We ran LDA on Nb2Ni3 (P4/nmm) and found that its density of states within about 0.4 eV of the Fermi level is 0.687 states/eV per atom. We ran HSE06 on orthorhombic TiNiSi (Pnma) and found that its density of states within about 0.4 eV of the Fermi level is 0.222 states/eV per atom. When TaAl<sub>2</sub> (Pnma, #62) is calculated with r²SCAN, the density of states within about 0.4 eV of the Fermi level is 0.364 states/eV per atom. We ran EV93 on CoPdNi6Ge4 (P4mm) (2 + 2 superlattice) and found that its density of states within about 0.4 eV of the Fermi level is 0.502 states/eV per atom. We ran PBEsol on Y4PdPtAl2 (Pmm2) (1 + 1 superlattice) and found that its density of states within about 0.4 eV of the Fermi level is 0.921 states/eV per atom. We ran MS-PBEl on Y<sub>6</sub>AsPTe<sub>4</sub> (P2/m, #10) (1:1 superlattice) and found that its density of states within about 0.4 eV of the Fermi level is 0.473 states/eV per atom. We ran PBEsol on ordered Hf<sub>2</sub>In<sub>0.5</sub>Ga<sub>0.5</sub>C (R-3m, #166) (1:1 superlattice) and found that its density of states within about 0.4 eV of the Fermi level is 0.293 states/eV per atom. We ran AM05 on FeNi<sub>2</sub> (P-3m1, #164) and found that its density of states within about 0.4 eV of the Fermi level is 1.078 states/eV per atom, its spin polarisation near the Fermi level is -44.64 % and its largest spin moment on one atom is 2.468 μB. When BaRh3Pb2 (P6/mmm) is calculated with BLYP, the density of states within about 0.4 eV of the Fermi level is 0.486 states/eV per atom. When Fe3Ge (Fm-3m) is calculated with r²SCAN, the density of states within about 0.4 eV of the Fermi level is 0.730 states/eV per atom, the spin polarisation near the Fermi level is -44.62 % and the largest spin moment on one atom is 2.603 μB. In experiments on Fe3Ge (Pm-3m), the ordered moment is 2.2 μB (for Fe, by magnetisation measurements). We ran r²SCAN on CoAgPtNiAl<sub>4</sub> (Pmm2, #25) (2:2 superlattice) and found that its density of states within about 0.4 eV of the Fermi level is 0.381 states/eV per atom. When Ag<sub>2</sub>SnAsS<sub>4</sub> (P1, #1) is calculated with MS1, the density of states within about 0.4 eV of the Fermi level is 0.371 states/eV per atom. When Al3CuAg2WMo (P4mm, #99) (1/1 SL) is calculated with OFR2 (remark: doubtful: the average over energy may be far from the value at the Fermi level itself, and can even change the other way), the density of states within about 0.4 eV of the Fermi level is 0.601 states/eV per atom. When Ce<sub>2</sub>IrPtSi<sub>2</sub> (Imm2, #44) (1:1 superlattice) is calculated with PBEsol, the density of states within about 0.4 eV of the Fermi level is 2.432 states/eV per atom. When Mo2AlN (P-6m2) is calculated with rMS-RPBEl, the density of states within about 0.4 eV of the Fermi level is 0.643 states/eV per atom. We ran r2SCAN+SOC on NbMo2Al (P4/mmm) and found that its density of states within about 0.4 eV of the Fermi level is 0.858 states/eV per atom.